Computed values

rhombohedral B₄C, V_C, site at 0 0 0, multiplicity 3, Wyckoff letter a by r²SCAN with HSE06 band edges => free-to-bound emission linewidth at 300 K (hole capture in charge state -1) 0.28 eV
Sn₂BF₇ (#62) by r²SCAN+rVV10 => ΔHf -2.73 eV/atom
LaCO (#12), (11-1) surface plane, outermost layer O, subsurface C by r2SCAN => energy of filled surface states above the top of the valence band 0.17 eV, mean of the two principal surface stresses (tension positive) 0.8 N/m
FeSbS (P21/c), O on S's site by r²SCAN with HSE06 band edges => ZPL for capture of a valence-band hole (initial charge state 0) 0.82 eV, structural relaxation energy after a defect of charge 0 captures a hole 0.21 eV, average vibrational quantum for hole capture by a center of charge 0 33 meV, Huang–Rhys factor S (lower bound, hole capture, q = 0) 6.6, crossing-point barrier for nonradiative multiphonon hole capture by the center in charge state 0 0.42 eV, PL peak position for radiative hole capture by the 0 charge state 0.60 eV
Pd₅Ge (#12), (110) surface plane, outermost layer Pd, subsurface Pd and Ge by r2SCAN => mean of the two principal surface stresses (tension positive) 2.3 N/m
SrV(BO3)2 (P-1), (10-1) surface, ending in O over half a plane of Sr and B, from the bulk band edges by r²SCAN+U => ionization potential 5.66 eV
AlZnLa₃S₇ (#173), Al_Zn by r²SCAN with HSE06 band edges => ZPL for capture of a valence-band hole (initial charge state 0) 2.24 eV, structural relaxation energy after a defect of charge 0 captures a hole 0.74 eV, average vibrational quantum for hole capture by a center of charge 0 31 meV, crossing-point barrier for nonradiative multiphonon hole capture by the center in charge state 0 0.75 eV, PL peak position for radiative hole capture by the 0 charge state 1.50 eV, free-to-bound emission linewidth at 300 K (hole capture in charge state 0) 0.49 eV
vacancy-ordered layered perovskite Bi₂Cs₃Br₉, Zr_Bi, optimal growth conditions for forming the defect by r²SCAN+rVV10 with HSE06 band edges (remark: further charges may be stable) => energy of defect formation with the Fermi level at the gap centre 0.51 eV
ZnLa₂BaO₅ (#140), F_O, Wyckoff 4c, x = 0, y = 0, z = 0, in the chemical potential limit that most favors the defect by r²SCAN with HSE06 band edges => formation energy at the VBM for charge state +1 -2.40 eV, formation energy at the VBM for charge state 0 2.24 eV, formation energy at the VBM for charge state -1 6.90 eV
yavapaiite-type BaSnP₂O₈, K_Ba, optimal growth conditions for forming the defect by r²SCAN with HSE06 band edges (remark: further charges may be stable) => energy of defect formation with the Fermi level at the gap centre -0.12 eV
wurtzite CdSe, (10-10) surface plane, outermost layer CdSe, subsurface CdSe, from the bulk band edges by HSE06 => ionization potential 6.32 eV [experiment: CdSe (P63mc): ionisation energy 6.62 eV (photoemission)]
Ba2ZnMoO6 (Fm-3m), K on Ba's site by HSE06 => E(+1/-1) - E_VBM 0.80 eV, E_CBM - E(+1/-1) 2.82 eV
ordered Mg₀.₅Zn₀.₅Se (#122), Hᵢ by r²SCAN+rVV10 with HSE06 band edges => E(+1/-1) - E_VBM 1.74 eV, E_CBM - E(+1/-1) 1.32 eV
C₁₈H₁₂CuKN₂O₂ (#2), (001) surface plane, outermost layer H (out of CH), subsurface H, H (out of CH), C, C, C, C (out of CH), 2 H, C, C (out of CH) and CH, from the bulk band edges by HSE06 => electron affinity (EA) 2.11 eV
ordered SrZr₀.₇₅Ti₀.₂₅O₃ (#2), Al_Zr, 1b position, fractional coordinates 0, 0, 0.5 by HSE06 => E(+1/-1) - E_VBM 0.94 eV, E_CBM - E(+1/-1) 3.30 eV
MnTi₂Hf (#71), (010) surface plane, outermost layer MnTi2Hf, subsurface MnTi2Hf by r2SCAN => surface formation energy 2.37 J m-2
C₄H₈K₂N₄NiO₁₀ (#14), (11-1) surface plane, outermost layer O (out of CHON), subsurface a half-occupied layer of C₂O₂, H₂O₂, KHO₂N, C, CHN (out of CHON) and KHO by r²SCAN+U+rVV10 => outward relaxation of surface O atoms relative to the slab center -0.33 angstrom
ScSbSe3 (R3m), Sn on Sb's site, in the growth that favours it most by r²SCAN+rVV10 with HSE06 band edges => formation energy at the VBM for charge state 0 0.21 eV, formation energy at the VBM for charge state -1 0.22 eV
ZrKCsS₃ (#15), Nb_Zr, optimal growth conditions for forming the defect by r²SCAN+rVV10 with HSE06 band edges => energy of defect formation with the Fermi level at the gap centre 0.48 eV
HfSiO₄ (#141), Si_Hf–Si_Hf by r2SCAN (remark: Si_Hf–Si_Hf(+4) may not be converged; the host may rearrange around Si_Hf(+2)) => Eb for Si_Hf•• + Si_Hf•• → (Si_Hf-Si_Hf)•••• (energy released on pairing) 0.80 eV
HfO2 (P21/c), F migration by the vacancy mechanism, monoclinic, on O's site, paired with a vacancy of O, charge +1 by r2SCAN => (1 0 0) in-plane migration barrier 2.98 eV, energy of the highest saddle point for an impurity jump 2.33 eV, 3D migration energy Em (upper bound) 3.27 eV
MoTaC (#129) by r2SCAN => calculated SOC-corrected band gap 0.00 eV
GaN, Li_Ga–Mg_Ga by HSE06 => Eb for Fermi level in the middle of the gap (energy released on pairing) -0.62 eV, Eb for Fermi level at the conduction band minimum (energy released on pairing) -1.00 eV
Cs2Te3 (Cmc21), F on Te's site, site 8b at 0.25 0.33 0.85 by r²SCAN+rVV10 with HSE06 band edges => number of unpaired spins in charge state +1 0.00, number of unpaired spins in charge state 0 1, number of unpaired spins in charge state -1 0.00
Mo₇La₇O₃₀ (#148), (11-20) surface plane, outermost layer O, subsurface O and La by r²SCAN+U => mean of the two principal surface stresses (tension positive) 1.0 N/m
skutterudite Ru₄YP₁₂ by r2SCAN => ΔHf -0.72 eV/atom
Ni₅Ge₃ (#15), (001) surface plane, outermost layer a half-occupied layer of Ge, subsurface Ni by r2SCAN => outward relaxation of surface Ge atoms relative to the slab center -0.13 angstrom
weberite-type Ca₂Sb₂O₇, N_O, Wyckoff site 4e at 0, 0.25, 0.85, growth conditions giving the lowest defect formation energy by r²SCAN with HSE06 band edges => energy of defect formation with the Fermi level at the gap centre 3.27 eV
ScNi2 (Fd-3m), (111) surface, ending in half a plane of Ni over Sc by r2SCAN => mean of the two principal surface stresses (tension positive) 2.6 N/m
Bi₂Sr₆PN (#14), (10-1) surface plane, outermost layer Sr, subsurface Sr and Sr by r²SCAN+rVV10 => lowest empty surface level below the bottom of the conduction band 0.25 eV, mean of the two principal surface stresses (tension positive) 0.6 N/m
IrGaS (#31), (011) surface plane, outermost layer a half-occupied layer of S, subsurface Ga, from the bulk band edges by r2SCAN => ionization potential 5.22 eV
Zr₃La₄O₁₂ (#1), V_O, site at 0.66 0.49 0.18, multiplicity 1, Wyckoff letter a by r²SCAN with HSE06 band edges => E(+2/+1) - E_VBM 4.04 eV, E_CBM - E(+2/+1) 1.43 eV, E(+1/0) - E_VBM 4.36 eV, E_CBM - E(+1/0) 1.11 eV, E(0/-1) - E_VBM 4.62 eV, E_CBM - E(0/-1) 0.86 eV